K-Pt-Ni compound K4PtNi [R-3m], (11-20) facet, slab thickness = 5.3 Å by PBEsol (remark: doubtful: the smearing may have much effect on the result) -> max. atomic spin moment ms 0.257 μB
alpha-strontium manganese trioxide [P63/mmc] by PBE (remark: not the ground state) -> max. atomic spin moment ms 2.675 μB [experiment: SrMnO3 (cubic, Pm-3m): ordered moment = 2.6 μB (for Mn, 77 K)]
CrSiTe3 (chromium silicon tritelluride) [R-3] by LDA -> max. atomic spin moment ms 3.491 μB [experiment: ordered moment = 2.8 μB (rhombohedral van der Waals layered, single crystal, for Cr, 2 K, isothermal magnetization)]
BaMnO3 [Pm-3m] by r²SCAN -> max. atomic spin moment ms 2.399 μB [experiment: BaMnO3 (hexagonal, P63/mmc): ordered moment = 3 μB (for Mn, 1.8 K)]
MnPS3 (manganese thiophosphate), nanosheet by r²SCAN (remark: not the ground state) -> max. atomic spin moment ms 4.357 μB
F1 Li2 Mn1 O2 [Cc] by PBEsol -> max. atomic spin moment ms 3.151 μB
MnFeTe2 [P-3m1], (10-10) surface, 10.6 Å film by PBEsol -> max. atomic spin moment ms 3.506 μB
CrTaO4 (chromium(III) tantalate) [I41md], (110) facet, slab thickness = 4.6 Å by HSE06 -> max. atomic spin moment ms 2.385 μB
Al6 N1 P5 [P31m], neutral V_{P} (site 2 of 2), supercell size: 36 atoms by HSE06 -> max. atomic spin moment ms 0.051 μB
ordered Hf0.75Zr0.25O2 [Pmm2], neutral V_{Hf} (site 2 of 2), supercell size: 24 atoms by PBEsol -> max. atomic spin moment ms 0.587 μB
ordered In0.5Ga0.5Se0.75Te0.25 [P3m1], neutral In_{Te}, supercell size: 32 atoms by PBE+D3 -> max. atomic spin moment ms 0.152 μB
silver chromium telluride (AgCrTe2) [R3m] by r²SCAN -> max. atomic spin moment ms 3.206 μB